Computed values

InGa3Se2S2 (P3m1), at 1.5 GPa / PBE+D3(BJ) (remark: doubtful) / average high-frequency dielectric constant: 7.713 / static refractive index n(0) averaged over directions: 2.777
Ga2NP (P3m1, #156) / PW91 (remark: doubtful: it includes the strain energy of another functional's geometry) / ΔE_f: -0.19 eV atom⁻¹
Cd2TiO4 (Pbam, #55) / SevenNet-l3i5 (machine-learned potential) / arithmetic mean of the Voigt and Reuss shear moduli: 45.68 GPa / E_Hill: 124.1 GPa
Cu2InAlSe4 (P-3m1, #164), +2.25% strain along the [11-20] axis, no transverse cell relaxation / LDA / E_strain: 2.494 meV atom⁻¹ / uniaxial tensile stress (negative in compression): 1.563 GPa
Tc2N (P63/mmc, #194) / LDA (VWN) / DOS within ~0.2 eV of E_F: 0.533 states/eV per atom
V2GaN MAX phase, uniaxial [0001] strain of +1% / GGA-PBE / avg. transverse strain ε_T: -0.379 %
ScGaO3 (Pm-3m) / GW (G0W0@PBE) / calculated E_g: 2.69 eV
PdNiSi (F-43m) / WC (remark: doubtful: it includes the strain energy of another functional's geometry) / ΔE_f: -0.18 eV atom⁻¹
Ru3Ir (Pmm2, #25), +1.5% equibiaxial strain in (010) / WC / DOS within ~0.2 eV of E_F: 0.835 states/eV per atom / mean Fermi speed: 5.636 10⁵ m/s
HfNi2Si2 (I4/mmm, #139) / GGA-PBE / ΔE_f: -0.76 eV atom⁻¹
BiSbSeTe2 (R3m) / PBE+D3 / arithmetic mean of the Voigt and Reuss shear moduli: 17.27 GPa / E_Hill: 42.29 GPa / elastic constant C11: 77.84 GPa / elastic constant C12: 18.64 GPa / elastic constant C13: 14.84 GPa / elastic constant C33: 21.90 GPa
TlInBi2 (P4/mmm, #123) / GGA-PBE / B_0: 38 GPa
InGaAl2O6 (R3) / SevenNet-0 (machine-learned potential) / lowest zone-center optical phonon frequency (negative if imaginary): 140.2 cm-1
Ba2TiPbO6 (Amm2, #38), uniaxial [100] strain of -4.5% / GGA-PBEsol / atomic volume: 14.3 Å³/atom
HMnO2 (Pnma) / GGA-PBE (remark: doubtful: the cell's symmetry or starting geometry may have kept it from a lower structure) / atomic volume: 8.6 Å³/atom [measured: volume = 8.72 Å³/atom (diffraction)]
anatase TiO2 (I41/amd) / GFN1-xTB (tight binding) / atomic volume: 10.2 Å³/atom [measured: volume = 11.36 Å³/atom (diffraction)]